DFT results

Within DFT-PBEsol, Fe$_6$Co$_3$PtNi$_2$ [P4/mmm] is found to have a bulk modulus B of 211 GPa. A (0001) slab of hcp Ba [P6$_3$/mmc] (14.2 Å film) was studied in DFT (LDA), where its work function equals 2.56 eV. In the lab, Ba (Im-3m) shows a work function of 2.48 eV (polycrystal, photoelectric). Zinc incorporated on the aluminum sublattice in WAlO$_4$ [C2/m] (25% Zn) was studied in DFT (r2SCAN), where its lattice parameter a equals 9.167 angstrom, its cell parameter along the b axis equals 5.802 angstrom, its unit-cell edge length c equals 4.583 angstrom, its doped-site bond distance d$_{avg}$, averaged over the 6 nearest neighbours equals 2.028 angstrom and its volume change per atom equals 2.545 %. Within DFT-PBEsol, SrCaGe [P4/nmm] is found to have a Debye temperature from elastic constants of 246.0 K. A (100) slab of CrB-type ScSi [Cmcm] (4.0 Å film) was studied in DFT (LDA) (remark: doubtful: it includes the strain energy of another functional's geometry), where its surface energy σ equals 2.07 J m⁻². Within DFT-PBEsol, a (100) slab of Ag$_2$B$_2$SSe$_3$ [C2] (13.5 Å film) is found to have an ionization potential (IP) of 5.65 eV. Within DFT (r2SCAN), a neutral La vacancy (17-fold site) in La5Si3O [Fmmm] (36-atom cell) is found to have an average displacement of first-nearest-neighbor atoms away from the defect site of 0.323 angstrom and a maximum change in position of a host atom of 0.656 angstrom. Within r2SCAN+rVV10, a (001) slab of SrMoO$_4$ [P2$_1$/c] (3.5 Å film) is found to have a computed lowest direct bandgap of 4.872 eV. A neutral vacancy on the silicon sublattice (7-fold site) in Ti$_2$Si$_3$ [P6$_3$/mmc] (40-atom cell, Si-rich) was studied in DFT-PBEsol, where its formation energy E$_f$ equals 2.39 eV. ScAuIn [P63/mmc] was studied in hybrid DFT (HSE06), where its mean density of states in a window of roughly ±0.2 eV centred on E$_F$ equals 0.403 states/eV per atom. Within hybrid DFT (HSE06), post-perovskite MgGeO$_3$ is found to have a computed widest gap in the density of states around E$_F$ of 4.745 eV and a computed energy of the lowest unoccupied state relative to the highest occupied state of 4.745 eV. Measurements on MgGeO3 (Pbca) find an optical gap of 5.68 eV (polycrystal, 295 K, diffuse reflectance). Within DFT (LDA), Mg3LaY2Ir3 [Amm2] is found to have a computed VBM–CBM gap of 0.00 eV. Within MS-B86bl, arsenic incorporated on the platinum sublattice in A15 Mo$_3$Pt (6.25% As) is found to have a mean density of states in a window of roughly ±0.4 eV centred on E$_F$ of 0.961 states/eV per atom. Within hybrid DFT (HSE06), neutral antisite chromium on the iron sublattice in FeCr$_2$O$_4$ [Cmcm] (42-atom cell) is found to have a computed energy of the lowest unoccupied state relative to the highest occupied state of 2.654 eV, a total spin magnetic moment of the cell of 0.000 Bohr magnetons and a maximum local spin moment of 3.560 Bohr magnetons. Within DFT (r2SCAN), Sc$_3$RuCo$_2$Sn$_3$ [P$\bar{6}$2m] is found to have a mean density of states in a window of roughly ±0.2 eV centred on E$_F$ of 0.693 states/eV per atom and a DOS spin polarization near E$_F$ of -26.58 %. Within DFT (r2SCAN), a neutral palladium interstitial in Y$_4$Pd$_3$Cu [Pmm2] (32-atom cell) is found to have a maximum change in position of a host atom of 0.349 angstrom. Within DFT (LDA), a (11$\bar{2}$0) slab of Ba$_2$PdSe [R$\bar{3}$m] (9.1 Å film) is found to have an ionization potential (IP) of 3.58 eV. A neutral chlorine interstitial in FrIBrCl [R3m] (32-atom cell) was studied in DFT (r2SCAN), where its total spin magnetic moment of the cell equals 1 Bohr magnetons and its maximum local spin moment equals 0.421 Bohr magnetons. Within hybrid DFT (HSE06), PtAu$_3$ [C2/m] is found to have a mean density of states in a window of roughly ±0.4 eV centred on E$_F$ of 0.195 states/eV per atom. Within DFT (LDA), SrGeN$_2$ [P2$_1$/c] (remark: doubtful: it includes the strain energy of another functional's geometry) is found to have a ΔH$_f$ of -0.82 eV atom⁻¹. LaCo$_2$AsN [Cmcm] was studied in DFT-PBEsol, where its ΔH$_f$ equals -0.83 eV atom⁻¹. Within hybrid DFT (HSE06), a (010) slab of RbKSe$_5$ [Cm] (12.6 Å film) is found to have a nearest-neighbor distance averaged over all atoms of 2.641 angstrom, a height difference between the highest and lowest nuclei in the film of 12.61 angstrom and a shortest interatomic contact of 2.327 angstrom. V [Fd$\bar{3}$m] was studied in DFT (r2SCAN), where its mean density of states in a window of roughly ±0.2 eV centred on E$_F$ equals 1.428 states/eV per atom. Within MACE-MPA-0 (machine-learned potential), ZrU$_3$S$_4$Se$_4$ [Pm] is found to have a ΔH$_f$ of -1.29 eV atom⁻¹.